Computed values

Task: estimate the r2SCAN result for NbW$_3$CN$_3$ [P-6m2].
Answer: volume 10.4 Å³ per atom

Task: estimate the HSE06 result for scheelite-type CaMoO4 [I41/a].
Answer: calculated band gap 4.88 eV
As measured, it has a band gap of 4.76 eV (single crystal, optical absorption edge).